Computed values

(11-20)-oriented CoCu surface (P-6m2), 6.1 Å film
functional: r²SCAN
electronic density of states near the Fermi level (within about 0.2 eV): 0.539 states/eV per atom
degree of spin polarisation around E_F: -53.07 %
maximum site-projected spin moment: 2.063 μ_B

KLi3Nb4O12 (R3)
functional: LDA
remark: doubtful: it includes the strain energy of another functional's geometry
formation energy referenced to the R3c phases of LiNbO3 and KNbO3: 49.27 meV/atom

(100)-oriented BaPtSi3 surface (I4mm), 8.8 Å film
functional: LDA
theoretical band-gap energy: 0.00 eV
lab value: bulk BaPtSi3 (I4mm): band gap = 0 eV (a metal, no gap)

(110)-oriented rutile HfO2 surface (P42/mnm), 6.9 Å film
functional: HSE06
VBM depth below vacuum: 8.53 eV